PtCu6 (I4/mmm), neutral Cu vacancy (site 3 of 3), 35-atom cell, Pt-rich; PET-OMat-S (machine-learned potential); formation energy: 1.0 eV
calcium metagermanate perovskite (No. 62), Sn-for-Ca substitution, substituted fraction x = 1/8; r²SCAN+SOC; ΔE_sub: 6.0 eV
orthorhombic Ba₂Au₃Zn₄Sn (No. 21), Ag-for-Zn substitution (site 2 of 3), substituted fraction x = 1/12; rev-vdW-DF2 (remark: doubtful: it includes the strain energy of another functional's geometry); ΔE_sub: 0.3 eV
cubic MgRh₂ (No. 227), Ca-for-Mg substitution, substituted fraction x = 1/8; optB88-vdW (remark: doubtful: it includes the strain energy of another functional's geometry); ΔE_sub: -1.0 eV
beta-Li3TaO4 (C2/c), Sn substituting for Ta, 1 in 4; HSE03; computed largest energy gap near the Fermi level: 4.662 eV; computed energy gap between occupied and unoccupied states: 0.428 eV; total magnetic moment per cell: 1 μ_B; highest spin moment of any atom: 0.462 μ_B [lab value: undoped Li3TaO4 (C2/c): smallest direct gap = 4.85 eV (diffuse reflectance)]
RhCo4 (P-6m2); WC; DOS near EF (about ±0.4 eV): 1.141 states/eV per atom; spin polarisation near the Fermi level: -29.61 %; highest spin moment of any atom: 1.840 μ_B
orthorhombic Pd₅Sn₂ (No. 72), (010) face, 12.5 Å thick film; hybrid DFT (HSE06); electron work function: 4.3 eV
MnFeBr4 (R-3m); r²SCAN+rVV10 (remark: doubtful: the run may have ended in a false, metastable or unconverged electronic or spin state); DOS near EF (about ±0.4 eV): 0.374 states/eV per atom
hexagonal Sc₄SnBiN₂ (No. 187), (112̄0) face, 8.3 Å thick film; hybrid DFT (HSE06); DOS near EF (about ±0.2 eV): 0.522 states/eV per atom
monoclinic K₂TeSe₃ (No. 14), (001) face, 12.5 Å thick film; hybrid DFT (HSE06); valence band maximum below the vacuum level: 5.8 eV
tetragonal Fe₂PtPdNi₂ (No. 123), (101) face, 5.1 Å thick film; PBEsol+DMFT; computed electronic band gap: 0.0 eV
Na2CdSiSe4 (I-4), (100) surface, 6.7 Å film; DFT-PBEsol; valence band maximum below the vacuum level: 5.5 eV
hexagonal zinc sulphide, Ta-for-Zn substitution, substituted fraction x = 1/18; revM11; total magnetic moment per cell: 3 μ_B; highest spin moment of any atom: 1.705 μ_B
tetragonal Fr₂NbSeBr₅ (No. 107), (100) face, 11.3 Å thick film; HSE12; EA: 4.2 eV
Fe2NiTe2 (Ibam), sheet, 1 layer; r²SCAN+rVV10; cleavage energy Ecl: 0.4 J/m²
trigonal PNO (No. 145), Si-for-P substitution, substituted fraction x = 1/18; PBEsol+D3 (remark: doubtful: it includes the strain energy of another functional's geometry); ΔE_sub: -0.1 eV
PtNi2Al3 (Pmmm), In substituting for Al (next to 6 Al, 6 Ni and 2 Pt), 1 in 12; r²SCAN+SOC (remark: doubtful: it includes the strain energy of another functional's geometry); ΔE_sub: 1.4 eV
trigonal HfTaSnS₆ (No. 156), neutral Ta-site vacancy, simulation box of 36 atoms; MS-B86bl; DOS near EF (about ±0.4 eV): 0.197 states/eV per atom
cubic Ba₆Sr₂Pd (No. 225), (111) face, 14.4 Å thick film; DFT-PBEsol; γ_surf: 0.3 J/m²
monoclinic Ti₄Mo₃ (No. 12); EAM (force field) (remark: without LO-TO splitting); highest optical phonon frequency at Γ: 311 cm^-1
tetragonal ZrTiPd₂Cu₂Al₂ (No. 115), neutral antisite Ti on the Zr sublattice, simulation box of 32 atoms; DFT (r2SCAN); mean radial displacement of the defect's first coordination shell (positive outward): -0.057 Å; maximum change in position of a host atom: 0.095 Å
NiCu₃, (001) thin film, t_film ≈ 13 Å, surface ∥ parent {10-10}_hex, Ag replacing the outermost Cu; DFT-PBEsol; DOS near EF (about ±0.2 eV): 0.442 states/eV per atom
trigonal TlCrVI₆ (No. 149); hybrid DFT (HSE06); computed electronic band gap: 1.3 eV
monoclinic GaAlB₂P₄ (No. 8), (010) face, 7.0 Å thick film; BEEF-vdW (remark: doubtful: it includes the strain energy of another functional's geometry); γ_surf: 0.9 J/m²